DFT results

Task: estimate the r2SCAN result for La3Cu4 (Immm).
Answer: charge-current spin polarization Pj (majority spin positive) -19 %, lowest intraband plasma frequency over all polarization directions 2.71 eV, intraband plasma frequency maximised over crystal directions 3.83 eV, ρ0λ 18.4 10⁻¹⁶ Ω m², ρλ figure of merit along the optimum axis 14.1 10⁻¹⁶ Ω m² and ρ × λ (worst-case axis) 23.1 10⁻¹⁶ Ω m²

Task: estimate the the study of doping limits (r²SCAN+rVV10, against HSE06's band edges) result for CdZn4Te5 (I-4).
Answer: p-type doping limit relative to the valence band maximum -0.53 eV, n-type Fermi-level pinning position below the conduction band edge 0.34 eV and lower of the n-type and p-type doping limits -0.53 eV

Q: What does r2SCAN give for MgCuZn(103) surface (Imma)?
A: The vacuum work function is 4.08 eV.

Q: What does RPBE give for Y2NiGaGe5(113) surface (Amm2)?
A: The ΔE_N (RPBE) is -0.32 eV.

In experiments on AlAs (F-43m), the smallest direct gap is 3.02 eV (at room temperature) and the band gap is 2.16 eV.
Q: What does HSE06 give for zinc-blende AlAs (F-43m)?
A: The theoretical minimum direct band gap is 2.88 eV and the theoretical band-gap energy (incl. SOC) is 1.99 eV.

Task: estimate the r2SCAN result for Ag2GeSeS2 (Cmc21).
Answer: D_calc 5.07 g/cm^3, decomposition energy ΔEd (compound minus competing phases) 9 meV/atom and cohesive energy of the solid 3.29 eV/atom

Q: What does r2SCAN give for CsCaFe4P4 (P4/mmm)?
A: The bulk modulus B0 is 52 GPa.

Q: What does r2SCAN give for a dilute Li dopant in D03-ordered Fe3Co?
A: The solution energy of Li is 0.67 eV, the dissolution energy of lithium at saturation is 0.67 eV and the ΔV_rel(Li) is 0.0 Å³.

Q: What does r2SCAN give for GdAl2Ge2(10-12) surface (P-3m1)?
A: The vacuum work function is 4.16 eV.

Q: What does PBEsol give for YSc4Zr (Amm2)?
A: The D_calc is 4.07 g/cm^3, the decomposition energy ΔEd (compound minus competing phases) is 24 meV/atom and the density of states at the Fermi energy is 1.67 per eV per atom.

Task: estimate the r²SCAN+D4 result for HoSeBr(001) surface (Pmmn).
Answer: E_surf 0.09 J/m²

Task: estimate the HSE06 result for AgZnInTe3 (I-42d).
Answer: theoretical minimum direct band gap 1.27 eV